WC gives rutile TiO2 (space group P42/mnm) a minimum optical phonon frequency ω_min at the Γ point (imaginary modes negative) of 83.70 cm⁻¹.

HSE03 gives YSc4GaN6 (space group Cm) a calculated Eg of 1.13 eV.

DFT (LDA) predicts that As2Sb2SeTe5 (space group Pm) (remark: doubtful: it includes the strain energy of another functional's geometry) has an E_form of -0.06 eV atom⁻¹.

PET-OMAD-S (machine-learned potential) predicts that NbTiMo2Si8 (space group Pm) has an E_form of -0.45 eV atom⁻¹.

DFT (LDA) predicts that TlBiS2 (space group R-3m) (-1.2% uniaxial strain along [11-20]) has a mean atomic volume of 25.3 Å³/atom. In the lab, unstrained TlBiS2 (R-3m) shows a volume of 26.59 Å³/atom (295 K, diffraction).

DFT (PBE) gives MgZnSSe (space group P3m1) an electron effective mass m* of 0.18 m_e.

DFT (PBE) gives HgZnTe2 (space group P-4m2) (+3% biaxial strain in the (110) plane) a unit-cell parameter a of 4.510 angstrom, a cell length c of 6.649 angstrom, a crystallographic density Dx of 6.412 g/cm^3, a mean nearest-neighbor separation of 2.762 angstrom, a shortest Hg–neighbor distance in the first coordination shell of 2.888 angstrom and a maximum first-shell Hg–neighbour separation r_max of 2.888 angstrom.

RPBE gives YInN2 (space group P4/mmm) an E_form of -0.71 eV atom⁻¹.

DFT (PBE) predicts that a 2D sheet of ZrTe2 (+1.5% biaxial strain in its plane) (remark: doubtful) has an E_strained − E_unstrained of 2.337 meV/atom.

DFT (r2SCAN) predicts that In4Ga3As7 (space group R3m) (-3% biaxial strain in the (0001) plane) has a mean atomic volume of 24.9 Å³/atom.

DFT (PBE) predicts that A-type Y2O3 (space group P-3m1) (+0.5% biaxial strain in the (0001) plane) has a calculated Eg of 4.14 eV. When unstrained Y2O3 (Ia-3) is measured, the band gap is 5.7 eV.

MACE-MPA-0+D3(BJ) (machine-learned potential) predicts that α-Si3N4 (space group P31c) has a mean atomic volume of 10.5 Å³/atom. In the lab, it shows a volume of 10.49 Å³/atom (diffraction).

DFT (PBEsol) predicts that Ga3PAsSb (space group P3m1) has a mean atomic volume of 23.7 Å³/atom.

MACE-MPA-0 (machine-learned potential) predicts that a 2D sheet of KI has a minimum optical phonon frequency ω_min at the Γ point (imaginary modes negative) of 25.20 cm⁻¹.

DFT (PBE) predicts that Pb2Sn2S2TeSe (space group Pmm2) has a maximum first-shell Se–neighbour separation r_max of 3.097 angstrom.

MS2 gives rutile SnO2 (space group P42/mnm) an electron effective mass m* of 0.19 m_e. As measured, it has an electron mass of 0.3 m_e (density-of-states).

EAM (force field) gives L10 AuCu (+1% biaxial strain in the (001) plane) (remark: without LO-TO splitting) an ω_max(Γ) of 213 cm⁻¹.

DFT (LDA) gives PbSnBr4 (space group R-3m) a minimum optical phonon frequency ω_min at the Γ point (imaginary modes negative) of 25.57 cm⁻¹.

DFT (PBE) predicts that cinnabar-type CdTe (-3% biaxial strain in the (10-10) plane) (remark: doubtful) has an E_strained − E_unstrained of 12.72 meV/atom.

DFT (PBE) gives Sn4P3 (space group R-3m) a unit-cell parameter a of 4.012 angstrom, a cell length c of 36.00 angstrom, a crystallographic density Dx of 5.635 g/cm^3, a mean nearest-neighbor separation of 2.735 angstrom, a shortest Sn–neighbor distance in the first coordination shell of 2.688 angstrom and a maximum first-shell Sn–neighbour separation r_max of 2.973 angstrom. When it is measured, a = 3.968, c = 35.331 Å (As3Sn4 type, X-ray diffraction) and the density is 5.87 g/cm³ (As3Sn4 type, X-ray diffraction).

GW (G0W0 from PBE) predicts that delafossite AgAlO2 (space group R-3m) has a calculated direct band gap of 4.107 eV.

DFT (r2SCAN) predicts that rock-salt CaS (space group Fm-3m) (at 3 GPa) has a mean atomic volume of 22.2 Å³/atom. Experiment gives CaS (Fm-3m) at ambient pressure a volume of 23.03 Å³/atom (diffraction).

DFT (PBEsol) gives KScHf2O6 (space group I-42m) a minimum optical phonon frequency ω_min at the Γ point (imaginary modes negative) of -228.8 cm⁻¹, a direction-averaged optical dielectric constant of 4.864, a zero-frequency electronic refractive index (directional average) of 2.205 and a birefringence n∥ − n⊥ relative to the optic axis of 0.069.

DFT (PBEsol) predicts that CoPd (space group P-6m2) (+0.75% uniaxial strain along [0001]) has an avg. transverse strain εT of -0.193 %.